Computed values

Task: estimate the MACE-MPA-0 (machine-learned potential) result for Zn4Se3S in Pm-3m.
Answer: mean atomic volume 19 Å³/atom

Task: estimate the SevenNet-0 (machine-learned potential) result for Hf2ZrO6 in Immm.
Answer: mean atomic volume 11 Å³/atom

Q: What does GGA-PBE give for tetragonal MnFeCo3Ni3 in P-4m2 (+1% isotropic strain within the (001) plane)?
A: The mean atomic volume is 11 Å³/atom.

Q: What does r²SCAN+rVV10 give for hexagonal tantalum(IV) selenide in P63/mmc?
A: The mean atomic volume is 23 Å³/atom.
As measured, it has a volume of 21.58 Å³/atom (diffraction).

Task: estimate the r²SCAN result for trigonal InGaAlP3 in P3m1.
Answer: mean atomic volume 22 Å³/atom

Task: estimate the PET-OMAD-S (machine-learned potential) result for tetragonal NaAlTe2 in I4/mcm (-0.5% isotropic strain within the (001) plane).
Answer: mean atomic volume 28 Å³/atom

Q: What does revPBE+D3(BJ) give for tetragonal zinc monoselenide in P4/nmm (+1.5% isotropic strain within the (001) plane)?
A: The mean atomic volume is 20 Å³/atom.
Experimentally, unstrained ZnSe (F-43m) has a volume of 22.55 Å³/atom (diffraction).

Task: estimate the PET-MAD-S 1.6 (machine-learned potential) result for rhombohedral thallium(I) hexafluoroarsenate in R-3.
Answer: mean atomic volume 15 Å³/atom

Task: estimate the Tersoff (force field) result for 4H-carborundum (+1% isotropic strain within the (0001) plane).
Answer: mean atomic volume 10 Å³/atom
Experiment gives unstrained SiC (R3m) a volume of 10.36 Å³/atom (diffraction).

Q: What does rev-vdW-DF2 give for trigonal SnReSe4 in P-3m1 (at a pressure of 0.5 GPa)?
A: The mean atomic volume is 23 Å³/atom.

Q: What does PET-OMat-S (machine-learned potential) give for hexagonal manganous sulfide in P63/mmc?
A: The mean atomic volume is 15 Å³/atom.
As measured, MnS (F-43m) has a volume of 21.95 Å³/atom (diffraction).

Task: estimate the rigid-ion Morse (force field) result for rhombohedral zinc metasilicate in R32.
Answer: mean atomic volume 9 Å³/atom
In the lab, ZnSiO3 (C2/c) shows a volume of 11.05 Å³/atom (diffraction).

Q: What does GGA-PBEsol give for rhombohedral BaAl2NbO6 in R32?
A: The mean atomic volume is 11 Å³/atom.

Q: What does GGA-PBE give for orthorhombic mercury(II) sulfate in Pmn21?
A: The mean atomic volume is 14 Å³/atom.
Experiment gives it a volume of 12.59 Å³/atom (diffraction).

Task: estimate the MACE-MPA-0 (machine-learned potential) result for orthorhombic W2RuFe3 in Ama2.
Answer: mean atomic volume 13 Å³/atom

Task: estimate the PBE+D3(BJ) result for MoReS2Te2 in P3m1.
Answer: mean atomic volume 20 Å³/atom